{"compound": "orthorhombic Sn₄InRb₃", "space_group": "Cmcm, no. 63", "method": "r2SCAN", "cell volume per atom [Å³ per atom]": 44.0}
{"compound": "tetragonal K₂Sr(OH)₂Se·6H₂O", "space_group": "P4mm, no. 99", "method": "r2SCAN+rVV10, harmonic", "lowest zone-center optical phonon frequency from r2SCAN (imaginary modes shown as negative) [cm⁻¹]": 51, "r2SCAN frequency of the highest-lying Γ phonon before the LO-TO correction [cm⁻¹]": 3821, "min. cell-doubling phonon freq. (r2SCAN, imaginary as negative) [cm⁻¹]": 26, "largest-magnitude imaginary frequency in the r2SCAN phonon spectrum (shown as negative, 0 if none) [cm⁻¹]": 0, "maximum phonon frequency (r2SCAN) [cm⁻¹]": 3822, "phonon DOS centroid (r2SCAN) [cm⁻¹]": 1015}
{"compound": "trigonal AlGeTe", "space_group": "P3̄m1, no. 164", "method": "r2SCAN+rVV10", "cell volume per atom [Å³ per atom]": 28.1}
{"compound": "orthorhombic Mn₂RbP₂H", "space_group": "Cmcm, no. 63", "method": "r2SCAN", "computed band gap [eV]": 0.67}
{"compound": "rhombohedral Ba₃Ni₂O₁₂P₂", "space_group": "R3̄m, no. 166", "method": "r2SCAN+U", "remark": "the magnetic order is undecided", "maximum local magnetic moment [μB]": 0.89, "saturation magnetization [T]": 0.00, "Fermi-level spin polarization magnitude [%]": 81, "energy of the lowest non-ferromagnetic order relative to the ferromagnetic state [meV per magnetic atom]": -40}
{"compound": "tetragonal lithium tetrafluoroaurate", "space_group": "P4/mcc, no. 124", "method": "r2SCAN", "formation energy per atom [eV per atom]": -1.80}
{"compound": "Hf4Ta2O13", "space_group": "C2", "method": "HSE06", "formation energy per atom [eV per atom]": -3.36}
{"compound": "orthorhombic SrTl₃Br₅", "space_group": "P2₁2₁2₁, no. 19", "method": "r2SCAN+rVV10", "net magnetization [μ_B/atom]": 0.00}
{"compound": "tetragonal Mn₂CsAsPo", "space_group": "I4mm, no. 107", "method": "r2SCAN", "formation energy per atom [eV per atom]": -0.69}
{"compound": "triclinic PbF₃", "space_group": "P1, no. 1", "method": "r2SCAN+rVV10", "net magnetization [μ_B/atom]": 0.00}
{"compound": "tetragonal ZrO₂H₂S", "space_group": "P4mm, no. 99", "method": "r2SCAN+rVV10", "cell volume per atom [Å³ per atom]": 11.6}
{"compound": "monoclinic LuSbF₆", "space_group": "P2₁/m, no. 11", "method": "PBE", "net magnetization [μ_B/atom]": 0.00}
{"compound": "Tl2HgSnSe4", "space_group": "I-42m", "method": "HSEsol", "cell volume per atom [Å³ per atom]": 27.5}
{"compound": "monoclinic EuBaCs₂I₆", "space_group": "P2₁/c, no. 14", "method": "PBE", "maximum local magnetic moment [μB]": 6.92, "saturation magnetization [T]": 0.15, "energy of the lowest non-ferromagnetic order relative to the ferromagnetic state [meV per magnetic atom]": 0.0}
{"compound": "orthorhombic CuMgLi₃N₂", "space_group": "Imma, no. 74", "method": "HSE06", "computed Eg (direct) [eV]": 2.12, "theoretical density [g/cm^3]": 2.90, "ΔE vs. competing phases [meV atom⁻¹]": 103}
{"compound": "NaHfFeH6", "space_group": "F-43m", "method": "PBE", "net magnetization [μ_B/atom]": 0.00}
{"compound": "rhombohedral PaSr₂P₂", "space_group": "R3̄m, no. 166", "method": "PBE", "formation energy per atom [eV per atom]": -1.01}
{"compound": "CuAu-type copper indium sulfide", "method": "r2SCAN+rVV10", "cell volume per atom [Å³ per atom]": 20.9, "lab value": "CuInS2 (I-42d): volume 21.04 Å³/atom (diffraction)"}
{"compound": "tetragonal Ag₃Ti₂", "space_group": "I4/mmm, no. 139", "system": "treated as non-magnetic", "method": "r2SCAN", "cell volume per atom [Å³ per atom]": 17.2}
{"compound": "TlIO3", "space_group": "R3m", "method": "r2SCAN+rVV10", "net magnetization [μ_B/atom]": 0.00}
{"compound": "KCrTi2O6", "space_group": "P2/m", "method": "r2SCAN+U", "cell volume per atom [Å³ per atom]": 13.6}
{"compound": "tetragonal Al₄IrBaSi₂", "space_group": "P4/mmm, no. 123", "method": "PBE", "computed band gap [eV]": 0.00}
{"compound": "perovskite YGaO3", "space_group": "Pnma", "method": "PBEsol, fully quasi-harmonic", "PBEsol orientation-averaged coefficient of linear thermal expansion α at 300 K in the full quasiharmonic approximation [ppm/°C]": 9.3}
{"compound": "monoclinic PI₃·H₂O", "space_group": "Cm, no. 8", "method": "optB86b-vdW", "net magnetization [μ_B/atom]": 0.00}
{"compound": "orthorhombic manganese(II) sulfate", "space_group": "Cmcm, no. 63", "system": "double counting: following, kelvin: 600", "method": "PBEsol+DMFT at 600 K, paramagnetic", "paramagnetic bandgap Eg calculated with DMFT [eV]": 5.9, "largest long-lived local moment of the paramagnet along a single axis from dynamical mean-field theory [μB]": 4.9, "largest instantaneous local magnetic moment along one axis from DMFT [μB]": 4.88}
{"compound": "RbCuF3", "space_group": "I4/mcm", "method": "r2SCAN", "transport spin polarization for the optimal current direction [%]": 0.0, "maximum altermagnetic splitting ΔE_max [eV]": 0.00, "average AM spin splitting [eV]": 0.000, "stabilization energy of the best altermagnetic state over the best non-altermagnetic state [meV per magnetic atom]": -19.0}
{"compound": "monoclinic Ta₃Cs₂I₉", "space_group": "C2/m, no. 12", "method": "HSE06", "computed Eg (direct) [eV]": 1.75}
{"compound": "monoclinic Mn₂CuNaO₆", "space_group": "Cm, no. 8", "method": "r2SCAN+rVV10", "theoretical density [g/cm^3]": 4.15, "ΔE vs. competing phases [meV atom⁻¹]": 15, "cohesive energy of the solid [eV per atom]": 4.66}
{"compound": "orthorhombic Bi₂SeS₂", "space_group": "Pnma, no. 62", "method": "r2SCAN with spin-orbit coupling", "r²SCAN spin-splitting energy ΔE at the VBM [meV]": 0.000, "Rashba parameter at the VBM (r2SCAN) [eV Å]": 0.00, "conduction-band-edge spin splitting calculated with r²SCAN [meV]": 0.000, "CBM Rashba splitting parameter calculated with r²SCAN [eV Å]": 0.00, "ΔE_valley (VBM, r2SCAN) [meV]": 0.000}
{"compound": "tetragonal Cu₂YNaO₄", "space_group": "P4/mmm, no. 123", "method": "r2SCAN", "maximum local magnetic moment [μB]": 0.48, "saturation magnetization [T]": 0.00, "energy of the lowest non-ferromagnetic order relative to the ferromagnetic state [meV per magnetic atom]": -42}
{"compound": "orthorhombic Be₂MnB₂", "space_group": "Immm, no. 71", "method": "r2SCAN", "net magnetization [μ_B/atom]": 0.00}
{"compound": "Ta2V2GaAl", "space_group": "Cmcm", "method": "r2SCAN", "cell volume per atom [Å³ per atom]": 15.2}